Calculated properties

FeCoPdNi (space group Pmmm)
functional: DFT (PBE)
magnetic moment per atom: 1.39 μB/atom
measured: FeCoPdNi (alloy, Fm-3m): saturation moment per atom 1.453 μB (50 K, isothermal magnetization)

La3YN (space group #221)
functional: MACE-MPA-0 (machine-learned potential)
lowest zone-centre optic mode frequency (negative when imaginary): 59.55 cm⁻¹